orthorhombic Nb2Ru3IrCo2 (Pmm2, orthorhombic) was studied in PET-OMAD-S (machine-learned potential), where its volume equals 13.5 Å³ per atom.

Y2C3N6 (C2/m) (+2.4% biaxial strain in the (001) plane) was studied in DD-r²SCANH, where its theoretical band gap equals 4.42 eV.

HfMnIr2 (Fm-3m) was studied in r²SCAN+rVV10, where its volume equals 15.7 Å³ per atom.

rhombohedral ordered Sn0.1Ge0.3Si0.6 (R3m, rhombohedral) was studied in PBEsol, where its volume equals 22.1 Å³ per atom.

Within revTPSS, YAl2GaN4 (Cmmm) is found to have an electron effective mass of 0.23 electron masses.

Within LDA, SbCl5 (P21/c) is found to have an electron effective mass of 0.58 electron masses.

Within EV93, NaScAsH (P63mc) (on the lattice of NaAlAsH) is found to have a theoretical band gap of 2.05 eV.

AlTaNi2 (P4/mmm) was studied in r²SCAN, where its density of states within about 0.2 eV of the Fermi level equals 0.635 states/eV per atom, its mean Fermi velocity equals 5.057 10⁵ m/s, its shear modulus (Hill average) equals 85.02 GPa, its Young's modulus (Hill average) equals 223.6 GPa, its elastic constant C11 equals 266.8 GPa and its elastic constant C12 equals 174.3 GPa.

MgSc5Ni3Au3 (Imm2) (on the lattice of MgSc5Cu3Ni3) was studied in HSE06, where its density of states within about 0.4 eV of the Fermi level equals 0.460 states/eV per atom.

Within SOGGA11-X, Zn2CdHg4STe6 (Cm) is found to have a theoretical smallest direct gap of 2.218 eV.

Within PBEsol, monoclinic Ca5B3O9F (Cm, monoclinic) is found to have a volume of 12.5 Å³ per atom. In experiments on it, the volume is 12.59 Å³/atom (diffraction).

trigonal Ca2TeCl2 (P-3m1, trigonal) was studied in HLE16, where its mean electronic relative permittivity equals 3.798, its long-wavelength refractive index (mean over directions) equals 1.949 and its birefringence (extraordinary less ordinary index) equals -0.136.

Within r²SCAN, tetragonal BaAg2As2 (I4/mmm, tetragonal) (pressurized to 2 GPa) is found to have a lattice constant a of 4.525 Å, a lattice constant c of 11.16 Å, a density of 7.312 g/cm³, a mean distance to the nearest neighbour of 2.807 Å, a shortest distance from Ag to its first shell of neighbours of 2.714 Å and a longest distance from Ag to its first shell of neighbours of 2.714 Å. Experimentally, BaAg2As2 (I4/mmm) at ambient pressure has a = 4.603, c = 10.867 Å (295 K, diffraction).

Within AM05, Ti2V3Rh (R-3m) is found to have a volume of 14.4 Å³ per atom.

Within r²SCAN, monoclinic Zr2WCo3AlGe2 (Pm, monoclinic) (remark: doubtful) is found to have a volume of 14.8 Å³ per atom.

Within r²SCAN, CrPt5P (P4/mmm) (spins alternating (110) planes) is found to have a magnetic moment of 0.00 μB per atom.